Computed values

r2SCAN+rVV10 run on ordered CdSe₁.₅S₀.₅(010) (P2₁) finished: surface energy σ = 0.45 J/m²
r2SCAN run on NiAs-type IrSb finished: volumetric mass density = 13.34 g/cm^3, decomposition energy (negative if stable) = 95 meV/atom, E_coh per atom = 5.07 eV atom⁻¹, density of states at the Fermi level = 0.45 per eV per atom
HSE06+D3 run on YAgP₂S₆ (P-31c) finished: formation enthalpy = -0.83 eV atom⁻¹
r2SCANh run on CdInGaGeN4 (Pc) finished: formation enthalpy = -0.23 eV atom⁻¹
r2SCAN run on Sr2VMoO6 (Fm-3m) finished: ratio of the second-largest to the largest principal plasma energy = 1, flat-surface solar absorptance = 44 %, visible light transmission (VLT) at 200 nm film thickness = 52 %, −Re(ε)/Im(ε) at a wavelength of 555 nm = 0.00, reflectance R at λ = 555 nm = 1 %
r2SCAN run on ZnAlON(001) (P4₁2₁2) finished: surface energy σ = 0.81 J/m²
r2SCAN run on YPd₂Sn (Fm-3m) finished: net magnetization = 0.00 Bohr magnetons per atom
r2SCAN run on pyrite-type GeN2 (Pa-3) finished: bulk elastic modulus = 274 GPa; vs lab value: bulk modulus = 284 GPa
Boltzmann equation in PET-MAD, on a structure that the potential relaxed and DFT didn't run on ZnRh₂O₄ (Fd-3m), temperature: 300 finished: mean phonon thermal conductivity κph at 300 K from the Peierls-Boltzmann equation with a learned interatomic potential = 46.03 W m-1 K-1, highest principal lattice thermal conductivity at 300 K from the Peierls–Boltzmann equation with a machine-learned force field = 46.03 W m-1 K-1, min. principal κL (300 K, BTE, MLIP) = 46.03 W m-1 K-1, κL anisotropy (max/min) at 300 K from the phonon BTE with an ML potential = 1.00, MLIP-BTE average κ_lat at 300 K with no isotope scattering = 48.08 W m-1 K-1, mean relative phonon linewidth at 300 K (BTE, machine-learning potential) = 0.35 %
phonons alone in r2SCAN, at 300 K run on Y₄AsSe₃ (P4/mmm), spin-orbit: if heavy finished: phonon-limited electrical resistivity at 300 K (r2SCAN, including any spin-orbit correction) = 30.41 μΩ-cm, electron λ_mfp (300 K, r2SCAN, any SOC correction applied) = 4.7 nm
r2SCAN run on K₂NaAlGeS₅ (P1) finished: net magnetization = 0.00 Bohr magnetons per atom
r2SCAN+rVV10 run on ordered GeTe₀.₆Se₀.₂S₀.₂ (R3m) finished: formation enthalpy = -0.08 eV atom⁻¹